Simulation summary

Calculations on TiNbGe2Si2 (C2) with DFT (PBE) yield a unit-cell parameter a of 4.934 Å, a lattice parameter b of 8.522 Å, a unit-cell edge length c of 5.024 Å, a ρ of 6.165 g cm⁻³, a mean nearest-neighbour distance of 2.600 Å and a conventional-cell β of 119.2 deg.

With AM05, we obtain for AlIn4P5 (Imm2) (at 8 GPa) a hole effective mass mh* harmonically averaged over directions of 0.225 m0.

With PET-MAD-S 1.6 (machine-learned potential), we obtain for Ga3InN4 (P3m1) a cell volume per atom of 12.4 Å^3/atom.

With r2SCAN meta-GGA, we obtain for AlSc3N4 (Cmmm) a theoretical VBM–CBM gap of 0.64 eV.

With PET-MAD-S 1.6+D3(BJ) (machine-learned potential), we obtain for Hg4SeTe3 (R3m) a polycrystalline shear modulus in the Voigt-Reuss-Hill approximation of 10.07 GPa, a VRH Young's modulus of 27.99 GPa, a c11 of 61.44 GPa, a c12 of 34.70 GPa, a c13 of 29.63 GPa and a c33 of 69.86 GPa.

Calculations on GeSi3 (P21/m) with PET-OMat-S (machine-learned potential) yield a cell volume per atom of 21.2 Å^3/atom.

Calculations on Os2ThGe2 (I4/mmm) with SevenNet-0 (machine-learned potential) yield a polycrystalline shear modulus in the Voigt-Reuss-Hill approximation of 23.64 GPa, a VRH Young's modulus of 67.29 GPa, a c11 of 185.7 GPa, a c12 of 116.3 GPa, a c13 of 128.9 GPa and a c33 of 195.4 GPa.

With PBE+D3(BJ), we obtain for GePtS2Se2 (P3m1) (-1.5% biaxial strain in the (0001) plane) a strain energy Es of 4.600 meV atom⁻¹ and a direction-averaged in-plane stress σip (positive for tension) of -2.403 GPa.

Calculations on ZrAl2Sn (Pmm2) (+2% uniaxial strain along [100]) with PET-OMat-S (machine-learned potential) yield a cell volume per atom of 20.6 Å^3/atom.

When Al2Au (Fm-3m) is measured, the volume is 18.00 Å³/atom (diffraction). Calculations on purple plague (Al2Au) with EAM (force field) yield a cell volume per atom of 19.9 Å^3/atom.

With PET-OMat-S (machine-learned potential), we obtain for In4Cu7Pd (P-3m1) a c11 of 155.0 GPa, a c12 of 98.27 GPa, a c13 of 71.36 GPa, a c33 of 160.8 GPa and a c44 of 5.09 GPa.

Calculations on Co2NF (R3m) with DFT-LDA yield a cell volume per atom of 10.2 Å^3/atom.